Simulation summary

r2SCAN run on monoclinic zirconia (No. 14), spin polarisation off finished: average volume per atom = 11.8 Å³/atom; vs expt.: ZrO2 (P21/c): volume 11.74 Å³/atom (diffraction)
r2SCAN run on hexagonal perovskite Ir2ScBa3O9 finished: average volume per atom = 13.8 Å³/atom
r2SCAN run on Zn2Co3O8 (P4332) finished: average volume per atom = 10.1 Å³/atom
r2SCAN+U run on Li4Ni3MnFe2W2O16 (Cm) finished: average volume per atom = 10.2 Å³/atom
r2SCAN run on Rh2YGe2 (No. 139) finished: average volume per atom = 17.4 Å³/atom; vs expt.: volume 17.18 Å³/atom (diffraction)
r2SCAN run on Mg5Pr4Ge6 (No. 36) finished: average volume per atom = 23.9 Å³/atom
r2SCAN+rVV10 run on NbMg2N3 (No. 15) finished: average volume per atom = 12.2 Å³/atom
HSE06 run on SbB3O6 (No. 5) finished: average volume per atom = 11.4 Å³/atom
r2SCAN+rVV10 run on NiAs-type nickel selenide finished: average volume per atom = 15.9 Å³/atom; vs expt.: volume 15.51 Å³/atom (diffraction)
r2SCAN run on ZrBa6O8 (No. 225) finished: average volume per atom = 20.9 Å³/atom
PBEsol run on InV7 (No. 139) finished: average volume per atom = 13.9 Å³/atom
r2SCAN+rVV10 run on Sb4SiSe8 (No. 216) finished: average volume per atom = 28.8 Å³/atom
r2SCAN run on Zr24Sc8C (No. 123), spin polarisation off finished: average volume per atom = 23.0 Å³/atom
r2SCAN+U run on K3NaFe2O8 (P-3m1) finished: average volume per atom = 15.4 Å³/atom
r2SCAN run on AlCo3Mn2 (No. 164) finished: average volume per atom = 11.4 Å³/atom
r2SCAN run on CuCd2GaTe4 (I-4) finished: average volume per atom = 31.0 Å³/atom
r2SCAN+U run on Mn2Sr2O5 (No. 55) finished: average volume per atom = 12.6 Å³/atom; vs expt.: volume 12.58 Å³/atom (diffraction)
r2SCAN+rVV10 run on Co4Be3Ge (P4/mmm) finished: average volume per atom = 9.2 Å³/atom
r2SCAN run on CrB (Cmcm), no spin finished: average volume per atom = 8.2 Å³/atom; vs expt.: CrB (Cmcm): volume 8.55 Å³/atom (diffraction)
r2SCAN run on Sr2Pt3 (R-3m) finished: average volume per atom = 23.3 Å³/atom
r2SCAN+rVV10 run on MgCd2Te2S (Cmc21) finished: average volume per atom = 30.3 Å³/atom
r2SCAN+rVV10 run on Sn8ZrZn7Cu8Ag8Se32 (No. 82) finished: average volume per atom = 24.6 Å³/atom
r2SCAN+rVV10 run on DyPt2In (P63/mmc) finished: average volume per atom = 19.8 Å³/atom
r2SCAN run on Mn5Si (C2/m) finished: average volume per atom = 13.7 Å³/atom
r2SCAN+rVV10 run on Ag3PmTe3 (No. 148) finished: average volume per atom = 27.6 Å³/atom
r2SCANh run on Ag4GaIr3(SO4)8 (P-1) finished: average volume per atom = 12.5 Å³/atom
r2SCAN run on NiGe2 (I4/mcm) finished: average volume per atom = 14.3 Å³/atom
r2SCAN run on Ir5VTi6 (No. 65) finished: average volume per atom = 14.7 Å³/atom
r2SCAN run on chalcopyrite AgGaS2 (I-42d) finished: average volume per atom = 21.5 Å³/atom; vs expt.: volume 21.15 Å³/atom (diffraction)
r2SCAN+rVV10 run on Sm2C3N6 (No. 167), spin polarisation off finished: average volume per atom = 17.3 Å³/atom
HSE06 run on BiAg16Y15Se32 (No. 1) finished: average volume per atom = 25.2 Å³/atom
r2SCAN run on R-Nb2O5 (C2/m) finished: average volume per atom = 14.0 Å³/atom; vs expt.: volume 14.64 Å³/atom (diffraction)